{"compound": "PrTiGe", "space_group": "#129", "method": "r2SCAN", "compression modulus [GPa]": 73}
{"compound": "Ca₃Ga₂O₆", "space_group": "#139", "method": "PBEsol", "compression modulus [GPa]": 135}
{"compound": "Th2Co2Tl", "space_group": "Cmmm", "method": "r²SCAN+rVV10", "compression modulus [GPa]": 103}
{"compound": "Hg₃O(AsO₄)", "space_group": "#14", "method": "r2SCAN", "compression modulus [GPa]": 44}
{"compound": "Ca3In2O6", "space_group": "Pmc21", "method": "r2SCAN", "compression modulus [GPa]": 129}
{"compound": "EuRh3B", "space_group": "Pm-3m", "method": "r²SCAN+rVV10", "compression modulus [GPa]": 178}
{"compound": "Ti₂TaPt₅", "space_group": "#72", "method": "r2SCAN", "compression modulus [GPa]": 224}
{"compound": "Ta₅Ga₂C₃", "space_group": "#166", "method": "r2SCAN", "compression modulus [GPa]": 230}
{"compound": "In₃PTe₃", "space_group": "#31", "method": "r2SCAN", "compression modulus [GPa]": 31}
{"compound": "In₃GaBi₄", "space_group": "#215", "method": "r²SCAN+rVV10", "compression modulus [GPa]": 40}
{"compound": "Pr₅PdSb₂", "space_group": "#62", "method": "r²SCAN+rVV10", "compression modulus [GPa]": 56}
{"compound": "FeGe₃S₈F₄₈", "space_group": "#12", "method": "r²SCAN+rVV10", "compression modulus [GPa]": 18}
{"compound": "Rb₂ZrTe₃", "space_group": "#14", "method": "r²SCAN+rVV10", "compression modulus [GPa]": 16}
{"compound": "Mg7Si8O22(O2)", "space_group": "C2/m", "method": "r2SCAN", "compression modulus [GPa]": 93}
{"compound": "AgFe₂Mo₃O₁₂", "space_group": "#2", "method": "r²SCAN+U", "compression modulus [GPa]": 51}
{"compound": "PtAg₈", "space_group": "#139", "method": "r2SCAN", "compression modulus [GPa]": 117}
{"compound": "Sc₃GeSe₂", "space_group": "#12", "method": "r2SCAN", "compression modulus [GPa]": 83}
{"compound": "RbBi₄Se₇", "space_group": "#12", "method": "r²SCAN+rVV10", "compression modulus [GPa]": 23}
{"compound": "Co₁₀SnB₃", "space_group": "#225", "method": "r2SCAN", "compression modulus [GPa]": 222}
{"compound": "In2Se2S", "space_group": "Cc", "method": "r2SCAN", "compression modulus [GPa]": 23}
{"compound": "Ca₃Sc(BO₃)₃", "space_group": "#148", "method": "r2SCAN", "compression modulus [GPa]": 47}
{"compound": "In₄SbAs₃", "space_group": "#215", "method": "r²SCAN+rVV10", "compression modulus [GPa]": 56}
{"compound": "PbTe₂", "space_group": "#140", "method": "r2SCAN", "compression modulus [GPa]": 40}
{"compound": "Rh₇Al", "space_group": "#225", "method": "r2SCAN", "compression modulus [GPa]": 264}
{"compound": "CsTbMgTe3", "space_group": "Cmcm", "method": "r²SCAN+rVV10", "compression modulus [GPa]": 21}
{"compound": "Zr6NiSn2", "space_group": "P-62m", "method": "r2SCAN", "compression modulus [GPa]": 117}
{"compound": "pyrite-type platinum diantimonide", "space_group": "#205", "method": "r²SCAN+rVV10", "compression modulus [GPa]": 123}
{"compound": "ZrCoP", "space_group": "Pnma", "method": "r²SCAN+rVV10", "compression modulus [GPa]": 210}
{"compound": "orthorhombic bismuth triselenide", "space_group": "#62", "experiment": "Bi2Se3 (R-3m): bulk modulus 32.9 GPa (powder, equation-of-state fit)", "method": "r²SCAN+rVV10", "compression modulus [GPa]": 31}
{"compound": "Zr₂Ru₅Si₃", "space_group": "#166", "method": "PBEsol", "compression modulus [GPa]": 245}
{"compound": "Ni₃RhGe₄", "space_group": "#6", "method": "r2SCAN", "compression modulus [GPa]": 157}
{"compound": "Ni₅O₆", "space_group": "#12", "method": "r²SCAN+U+rVV10", "compression modulus [GPa]": 172}